First-principles data

Ta4C5 (space group I4/m), -1% biaxial strain in the (001) plane / PBE / cell volume per atom: 11.9 Å³/atom
CsCl-type cesium iodide / PBE / cell volume per atom: 50.9 Å³/atom [expt.: volume 47.62 Å³/atom (diffraction)]
Y<sub>2</sub>CoNiO<sub>6</sub> (space group #99) / SevenNet-0 (machine-learned potential) / lowest optical-branch frequency at the BZ center (negative for an imaginary mode): -53.27 1/cm
Sn<sub>5</sub>C<sub>3</sub> (space group #25) / PET-MAD-S 1.6 (machine-learned potential) / cell volume per atom: 19.6 Å³/atom
ZrTi<sub>2</sub>N<sub>3</sub> (space group #71), -3% biaxial strain parallel to (001), zero out-of-plane strain / r2SCAN / mean distance to the closest neighbouring atom: 2.089 Å / shortest bond length from N to its first coordination sphere: 2.071 Å / maximum first-shell N–neighbour separation r<sub>max</sub>: 2.211 Å
10H-zinc sulfide (space group #186), (0001) in-plane biaxial strain of -0.8% / PBE / electron effective mass m*: 0.17 m0 [expt.: unstrained ZnS (hexagonal (C6v)): electron mass 0.28 m_e (single crystal)]
PbCd<sub>2</sub>S<sub>3</sub> (space group #9), -2.4% [010] uniaxial strain / SevenNet-l3i5 (machine-learned potential) / cell volume per atom: 29.0 Å³/atom
In<sub>2</sub>SbBr (space group #187) / PBE+D3 / calculated electronic band gap: 0.00 eV